Simulation summary

crystal & space group & case & lab value & theory & remark & result \\
\hline
CsClF$_{2}$ & Pnma & - & - & HSE06 hybrid DFT & - & magnetic moment 0.00 μB/atom \\
zinc-blende copper monoiodide & - & - & highest zone-centre phonon = 133 cm⁻¹ (single crystal, 80 K, Raman) & r2SCAN+rVV10 & without LO-TO splitting & highest zone-center phonon 138 cm-1 \\
orthorhombic KCdF3 & Pnma & - & - & PBE0 & - & band gap by PBE0 6.17 eV \\
La$_{2}$GeSe & P4/mmm & - & - & DFT (PBEsol) & - & ratio of the highest to the lowest resistivity by direction 1.39; phonon-limited resistivity at 300 K along the best direction 27.43 μΩ cm; resistivity at 300 K of a square wire 8 nm wide 68.0 μΩ cm; Drude lifetime of the electrons at 300 K 24.3 fs; plasma energy in PBEsol 2.58 eV; phonon-limited resistivity at 77 K by Ziman's formula 5.23 μΩ cm \\
MgIrB & P6$_{2}$22 & - & - & r2SCAN, from the optical spectrum & - & plasma energy of the free electrons 1.93 eV \\
RbZn$_{11}$P$_{3}$I$_{14}$ & Cm & temperature: 300 & - & Boltzmann equation in PET-MAD, on a structure that the potential relaxed and DFT didn't & - & share of the lattice thermal conductivity that is tunnelling between modes at 300 K by the Boltzmann equation in a learned potential 45 %; share of the heat-carrying phonons' scattering that is by four-phonon collisions at 300 K by the Boltzmann equation in a learned potential 20 %; free path beyond which half of the heat is carried at 300 K by the Boltzmann equation in a learned potential 7.3 nm \\
AsSeI & P2$_{1}$/c & - & - & r2SCAN+rVV10 & - & hole mass in the heaviest direction 8.11 mₑ; holes' distance to the next band at their edge 0.69 eV; electrons' least distance to the next band, among the states near their edge 0.00 eV; holes' least distance to the next band, among the states near their edge 0.15 eV \\
Li$_{2}$SnBi & Fm-3m & - & - & r2SCAN+rVV10 & - & least plasma energy over polarisations 9.15 eV; share of sunlight that a flat surface absorbs 7 %; plasmonic quality −ε1/ε2 at 800 nm 5.84; ratio of the second-greatest to the greatest of the three principal plasma energies 1 \\
Tl$_{3}$NbO$_{4}$ & Imm2 & - & - & a calculation of effective masses (r2SCAN on HSE06's structure, without spin-orbit coupling) & - & hole mass in the lightest direction 0.83 mₑ; hole mass in the heaviest direction 2.31 mₑ; holes' distance to the next band at their edge 1.16 eV; electrons' least distance to the next band, among the states near their edge 0.85 eV; holes' least distance to the next band, among the states near their edge 0.79 eV \\
Na$_{2}$SrGeO$_{4}$ & Cmc2$_{1}$ & - & - & r2SCAN meta-GGA & - & largest coupling of a longitudinal thickness vibration 5.6 %; largest longitudinal piezoelectric strain coefficient 14.9 pC/N; largest longitudinal piezoelectric stress coefficient 0.83 C/m²; largest transverse coefficient e31,f of a clamped film 1.16 C/m²; largest longitudinal piezoelectric voltage coefficient 115.6 mV m/N; largest harvesting figure e31,f²/ε 10.5 GPa \\
Ho$_{2}$Zr$_{2}$O$_{7}$ & Fd-3m & - & - & r2SCAN meta-GGA & - & bulk modulus 182 GPa \\
Heusler LiNi2Ge & Fm-3m & element: Ni & - & r2SCAN, with a core hole & - & mean Ni 2p3/2 binding energy with a core hole 852.34 eV; range of the Ni 2p3/2 binding energies over the sites 0.00 eV \\
MoPoO$_{4}$(SO$_{4}$) & P3m1 & - & - & r2SCAN+D4 & - & formation energy -1.57 eV/atom \\
β-InSe & P63/mmc & - & InSe (gamma-rhombohedral, R3m): hole mass = 0.17 m_e (along c, quoted measured value from earlier work); InSe (phase not stated): electron mass = 0.143 m_e & r2SCAN meta-GGA & - & density-of-states mass of the electrons 0.12 mₑ; electron mass in the lightest direction 0.09 mₑ; electron mass in the heaviest direction 0.15 mₑ; electrons' distance to the next band at their edge 1.29 eV; density-of-states mass of the holes 0.71 mₑ; hole mass in the lightest direction 0.11 mₑ \\
B$_{4}$P$_{4}$N$_{4}$Se$_{3}$ & C2/m & - & - & HSE06 hybrid DFT & - & calculated least direct gap 2.99 eV \\
Cs$_{2}$P$_{2}$S$_{6}$ & Immm & - & - & r2SCAN+rVV10 & - & formation energy -0.85 eV/atom \\